With HSE06, we obtain for NaAlH4 [#63] a calculated lowest direct bandgap of 4.64 eV.

Calculations on GeSiF8 [#38] with r²SCAN+D4 yield a calculated lowest direct bandgap of 7.24 eV.

With r²SCAN+U, we obtain for NbVF8 [#65] a calculated lowest direct bandgap of 0.92 eV.

With r²SCAN+rVV10, we obtain for KPbCl3 [#62] a calculated lowest direct bandgap of 3.86 eV.

With HSE06, we obtain for HfTiRh2Sb2 [I-42d] a calculated lowest direct bandgap of 1.47 eV.

Calculations on m-LaNbO4 with HSE06 yield a calculated lowest direct bandgap of 5.44 eV. Experimentally, LaNbO4 (C2/c) has a band gap of 4.35 eV (monoclinic fergusonite, powder, UV-vis diffuse reflectance).

Calculations on AgInSe2 [Ibam] with r²SCAN+rVV10 yield a calculated lowest direct bandgap of 1.20 eV. Experiment gives AgInSe2 (chalcopyrite, I-42d) a band gap of 1.24 eV (300 K).

With HSE06, we obtain for ellisite (Tl3AsS3) a calculated lowest direct bandgap of 1.54 eV.

Calculations on AgIrO2 [#166] with r²SCAN yield a calculated lowest direct bandgap of 1.02 eV.

With HSE06, we obtain for Tl2YBiSe4 [#15] a calculated lowest direct bandgap of 1.92 eV.

With r²SCAN, we obtain for RbFeSe2 [#15] a calculated lowest direct bandgap of 1.32 eV.

With HSEsol, we obtain for chalcopyrite LiAlTe2 a calculated lowest direct bandgap of 2.96 eV and a theoretical density of 4.11 g/cm3.